Nb$_{3}$Mo$_{3}$SnGe [R3] was studied in r²SCAN, where its lattice constant a equals 7.228 Å, its lattice constant c equals 8.871 Å, its density equals 9.407 g/cm³ and its mean distance to the nearest neighbour equals 2.598 Å.
BaIrPtSe$_{6}$ [P312] was studied in HSE06 (remark: doubtful: it includes the strain energy of another functional's geometry), where its energy of formation equals -0.52 eV/atom.
Within MS-B86bl, Nb$_{2}$W$_{4}$Mo$_{3}$ [P$\bar{3}$m1] (remark: doubtful: it includes the strain energy of another functional's geometry) is found to have an energy of formation of -0.05 eV/atom.
Fe$_{3}$MnSi$_{4}$ [R3] was studied in HSE06, where its calculated band gap equals 0.00 eV.
Al$_{2}$CS [I$\bar{4}$2d] was studied in SevenNet-l3i5 (machine-learned potential), where its bulk modulus equals 117 GPa.
Hf3Nb3Pt2 [Pmm2] (-3% uniaxial strain along [010]) was studied in PBEsol, where its density of states within about 0.2 eV of the Fermi level equals 0.633 states/eV per atom, its energy relative to the unstrained cell equals 16.49 meV/atom and its uniaxial stress, positive in tension equals -10.21 GPa.
TaFeSb [P63mc] was studied in HSE06, where its calculated smallest direct gap equals 0.601 eV.
AlIn3N4 [Amm2] was studied in N12, where its calculated band gap equals 0.57 eV.
TaW$_{2}$Ag [Fm$\bar{3}$m] was studied in HSE06, where its calculated band gap equals 0.00 eV.
Within PET-OMat-S (machine-learned potential), Ni$_{2}$AgCu$_{5}$ [C2/m] (-1% biaxial strain in the (010) plane) is found to have an energy relative to the unstrained cell of 1.884 meV/atom and a mean in-plane stress, positive in tension of -2.474 GPa.
Within HSE06, Sn$_{3}$Sb$_{6}$Te$_{11}$Se [Cm] is found to have a calculated smallest direct gap of 0.516 eV.
Mn2Ag2AsS6 [C2/m] (no spin) was studied in HSE06, where its calculated band gap equals 0.00 eV.
Experimentally, unstrained SnO (P4/nmm) has a smallest direct gap of 2.5 eV. Within HSE06, SnO [Pca2$_{1}$] (+3% uniaxial strain along [100]) is found to have a calculated smallest direct gap of 2.440 eV, a hole mass (harmonic mean over directions) of 0.763 m_e and a median energy of the optical transitions of 5.036 eV.
Within HSE06+D3, InSeCl7 [P1] (at 2 GPa) is found to have a volume of 26.2 Å³/atom.
Within PBEsol, LuCuO$_{2}$ [R$\bar{3}$m] (-2.4% uniaxial strain along [1-100]) is found to have a volume of 14.2 Å³/atom.
Within B1WC, GeCl$_{2}$F [I4/mmm] is found to have a calculated smallest direct gap of 2.678 eV.
Pb$_{4}$ZnSeTe$_{4}$ [R3m] was studied in r²SCANh, where its calculated band gap equals 1.24 eV.
Within r²SCAN+D3(BJ), C10H4Sb2S2 [P21/c] is found to have an energy of formation of 0.41 eV/atom.
Within PET-OMat-S+D3(BJ) (machine-learned potential), Cd$_{3}$Mg$_{3}$SSe$_{5}$ [P3m1] is found to have a shear modulus (Hill average) of 14.73 GPa, a Young's modulus (Hill average) of 40.25 GPa, an elastic constant C11 of 71.00 GPa, an elastic constant C12 of 43.84 GPa, an elastic constant C13 of 36.11 GPa and an elastic constant C33 of 77.65 GPa.
Within r²SCAN+rVV10, GaAl5P4As2 [Cm] (+1% biaxial strain in the (001) plane) is found to have a calculated smallest direct gap of 1.857 eV.
AsSeCl [P2$_{1}$/m] was studied in MACE-MPA-0+D3(BJ) (machine-learned potential), where its shear modulus (Hill average) equals 8.44 GPa, its Young's modulus (Hill average) equals 22.27 GPa and its Poisson's ratio (Hill average) equals 0.319.
Within r²SCAN+SOC, Zr$_{4}$TaC$_{5}$ [I4/m] is found to have a calculated band gap of 0.00 eV.
Within TM, BaSrMnVO$_{6}$ [F$\bar{4}$3m] (remark: doubtful) is found to have a net moment of 0.20 μB/atom.
In the lab, FeAl (Pm-3m) shows a volume of 12.32 Å³/atom (diffraction). FeAl [Pnma] was studied in MACE-MPA-0 (machine-learned potential), where its volume equals 12.6 Å³/atom.
ZnIr$_{2}$Ge [Fm$\bar{3}$m] was studied in PET-OMat-S (machine-learned potential) (remark: without LO-TO splitting), where its top optical phonon equals 205 cm-1.
As measured, Pt3Al (P4/mbm) has a formation enthalpy of -280 kJ/mol (quoted from the de Boer 1988 and Pretorius 1991 compilations). Within r²SCAN, Pt$_{3}$Al [Cmmm] is found to have an energy of formation of -0.62 eV/atom.
Within LDA, Co$_{4}$Cu [I4/m] (on the lattice of Ir4Cu) is found to have a net moment of 1.39 μB/atom.
Si3C2Sn [P3m1] (+0.75% biaxial strain in the (0001) plane) was studied in r²SCAN, where its lattice constant a equals 3.500 Å, its lattice constant c equals 17.48 Å, its density equals 4.065 g/cm³, its mean distance to the nearest neighbour equals 2.026 Å, its shortest distance from Sn to its first shell of neighbours equals 2.164 Å and its longest distance from Sn to its first shell of neighbours equals 2.212 Å.
Within PBEsol, TlSe-type InGaTe2 [I4/mcm] (-1% biaxial strain in the (100) plane) is found to have a volume of 28.0 Å³/atom.
Within r²SCAN, CsAgS$_{3}$ [C2/c] (-1% biaxial strain in the (001) plane) is found to have a volume of 28.3 Å³/atom.
Within r²SCAN, RhNiPt2Al4 [Imm2] (on the lattice of RhNiCu2Al4) is found to have a mean distance to the nearest neighbour of 2.517 Å and a mean distance from the Pt site to its first shell of neighbours of 2.627 Å.
Within r²SCAN, Zr$_{2}$Ti$_{2}$Zn [Cmmm] is found to have an elastic Debye temperature of 308.9 K.